Simulation summary

ordered Zn0.5Hg0.5Se0.5Te0.5 in P3m1, No. 156, on the lattice of CdHgSeTe | MACE-MPA-0 (machine-learned potential) (remark: without LO-TO splitting) | highest phonon wavenumber at q = 0 (without LO–TO splitting) 157 cm⁻¹
anti-K2NiF4-type Ca4Bi2O | r²SCAN+rVV10 (remark: without LO-TO splitting) | highest phonon wavenumber at q = 0 (without LO–TO splitting) 328 cm⁻¹
CrAl3 in Pm-3m, No. 221, on the lattice of CrIr3 | DFT (PBEsol) (remark: without LO-TO splitting) | highest phonon wavenumber at q = 0 (without LO–TO splitting) 409 cm⁻¹
rutile MgF2, +2% biaxial strain in the (001) plane, other dimensions held | DFT (PBE) (remark: without LO-TO splitting) | highest phonon wavenumber at q = 0 (without LO–TO splitting) 463 cm⁻¹ [experiment: unstrained MgF2 (rutile, P42/mnm): highest zone-centre phonon = 511.2 cm⁻¹ (single crystal, 300 K, Raman spectroscopy)]
hcp Cu in P63/mmc, +2% biaxial strain in the (0001) plane, other dimensions held | GFN1-xTB (tight binding) (remark: without LO-TO splitting) | highest phonon wavenumber at q = 0 (without LO–TO splitting) 136 cm⁻¹
KH in Fm-3m, No. 225 | DFT (PBEsol) (remark: doubtful; without LO-TO splitting) | highest phonon wavenumber at q = 0 (without LO–TO splitting) 470 cm⁻¹
SnSi2O6 in C2, No. 5, on the lattice of GeSi2O6 | DFT (PBE) (remark: without LO-TO splitting) | highest phonon wavenumber at q = 0 (without LO–TO splitting) 1044 cm⁻¹
hexagonal-diamond Ge in P63/mmc, -2.4% biaxial strain in the (10-10) plane, other dimensions held | DFT (PBEsol) (remark: doubtful: the k-mesh, or the interpolation on it, may be too coarse; without LO-TO splitting) | highest phonon wavenumber at q = 0 (without LO–TO splitting) 308 cm⁻¹ [experiment: unstrained Ge (4-layer polytype, P63/mmc): highest zone-centre phonon = 299 cm⁻¹ (powder, Raman)]